Computed values

Within HSE06, C23H40N2O5 in P1, triclinic is found to have a calculated Eg^dir of 4.94 eV and a calculated Eg^SOC of 4.94 eV. LaY5N6 in C2/m was studied in HSE06, where its calculated Eg^dir equals 1.27 eV and its calculated Eg^SOC equals 1.07 eV. Within HSE06, the lithium thallium ruthenium chloride LiTl2RuCl6 in P-3m1, trigonal is found to have a calculated Eg^dir of 2.05 eV. Within HSE06, CuSSmTe in Pbca, orthorhombic (remark: 4f levels left out) is found to have a calculated Eg^dir of 0.70 eV. CuGe2P3 in Cc, monoclinic was studied in HSE06, where its calculated Eg^dir equals 1.09 eV and its calculated Eg^SOC equals 0.64 eV. Experiment gives CuGe2P3 (E1, F-43m) an optical gap of 0.9 eV (powder, 300 K, diffuse reflection). Experiment gives CuGe2P3 (phase not stated) a band gap of 0.9 eV (298 K). Within HSE06, tricalcium dinitride (Ca3N2) in P-3m1, trigonal is found to have a calculated Eg^dir of 2.95 eV and a calculated Eg^SOC of 2.82 eV. Experimentally, Ca3N2 (α, anti-bixbyite, Ia-3) has a band gap of 1.55 eV. CoSb2O6 in P321 was studied in HSE06, where its calculated Eg^dir equals 1.08 eV and its calculated Eg^SOC equals 1.00 eV. Experiment gives CoSb2O6 (P42/mnm) an optical gap of 1.82 eV (powder, UV-visible spectroscopy). the cerium chromium americium oxide CeCr4Am3O12 in Pm, monoclinic was studied in HSE06, where its calculated Eg^dir equals 2.12 eV. HMnO5P in P-1, triclinic was studied in HSE06, where its calculated Eg^dir equals 2.66 eV. BaLaAgSe2S in Cmcm was studied in GW (G₀W₀@r²SCAN), where its calculated Eg^dir equals 2.98 eV, its quasiparticle residue at the top of the valence band equals 0.77, its quasiparticle weight at the conduction band minimum equals 0.80, its calculated Eg^SOC equals 2.56 eV and its calculated Eg^dir (with SOC) equals 2.95 eV. Within HSE06, EuCl3·6H2O in P2/c, monoclinic is found to have a calculated Eg^dir of 3.07 eV. C8H5NO6 in C2/c, monoclinic was studied in HSE06, where its calculated Eg^dir equals 4.50 eV and its calculated Eg^SOC equals 4.50 eV. Within HSE06, As3CsSi3 in Pbam, orthorhombic is found to have a calculated Eg^dir of 1.87 eV and a calculated Eg^SOC of 1.85 eV. Within HSE06, ordered Ag2Se0.5S0.5 in P4mm, tetragonal is found to have a calculated Eg^dir of 2.45 eV and a calculated Eg^SOC of 1.19 eV. Within HSE06, Ga2S3 in P21/c is found to have a calculated Eg^dir of 3.49 eV and a calculated Eg^SOC of 3.49 eV. In experiments on Ga2S3 (Cc), the band gap is 3.2 eV. In experiments on Ga2S3 (α), the band gap is 3.42 eV (77 K, transmission and reflectivity). Within HSE06, Tl2H2S in C2/m is found to have a calculated Eg^dir of 1.95 eV, a calculated Eg^SOC of 1.48 eV and a calculated Eg^dir (with SOC) of 1.81 eV. the barium bismuth fluoride BaBi2F8 in C2/m, monoclinic was studied in r2SCAN, where its calculated Eg^dir equals 4.96 eV and its calculated Eg^SOC equals 4.12 eV. Within HSE06, Zn(H2SO4)2(HSO4)2 in P21/c is found to have a calculated Eg^dir of 7.88 eV and a calculated Eg^SOC of 7.75 eV. Na3Al(SO4)3 in R-3 was studied in HSE06, where its calculated Eg^dir equals 7.76 eV and its calculated Eg^SOC equals 7.70 eV. Within HSE06, Fr2MnBr5 in I4mm is found to have a calculated Eg^dir of 1.60 eV and a calculated Eg^SOC of 1.17 eV. CuZn3O(PO4)2 in C2/m was studied in HSE06, where its calculated Eg^dir equals 3.56 eV. the sodium europium cobalt hydride NaEuCoH6 in F-43m, cubic was studied in HSE06, where its calculated Eg^dir equals 1.45 eV. Within HSE06, the francium zinc germanide Fr2ZnGe in Cmcm, orthorhombic is found to have a calculated Eg^dir of 0.36 eV, a calculated Eg^SOC of 0.37 eV and a calculated Eg^dir (with SOC) of 0.37 eV. Within HSE06, Ba2CdTe3 in Pnma is found to have a calculated Eg^dir of 2.16 eV, a calculated Eg^SOC of 1.90 eV and a calculated Eg^dir (with SOC) of 1.90 eV. BaCaCdBi2 in Cmc21 was studied in HSE06, where its calculated Eg^dir equals 0.53 eV and its calculated Eg^SOC equals 0.00 eV. Within HSE06, C17H18Br2N2O in C2/c, monoclinic is found to have a calculated Eg^dir of 2.94 eV and a calculated Eg^SOC of 2.90 eV. Na3LiZr2Se6 in C2/m was studied in HSE06, where its calculated Eg^dir equals 2.16 eV, its calculated Eg^SOC equals 1.80 eV and its calculated Eg^dir (with SOC) equals 2.13 eV. Na2InVCl6 in P1 was studied in HSE06, where its calculated Eg^dir equals 1.90 eV. C16H12BrNO5S in P-1, triclinic was studied in r²SCAN+rVV10, where its calculated Eg^dir equals 2.72 eV. (NH3OH)C3H2O2N9 in P1, triclinic was studied in HSE06, where its calculated Eg^dir equals 2.43 eV and its calculated Eg^SOC equals 2.11 eV. Within HSE06, the cesium rubidium aluminum fluoride Cs2RbAl3F12 in R-3m, rhombohedral is found to have a calculated Eg^dir of 9.34 eV and a calculated Eg^SOC of 9.29 eV. Within HSE06, C8H8NO9Pr in P-1, triclinic (remark: 4f levels left out) is found to have a calculated Eg^dir of 3.74 eV.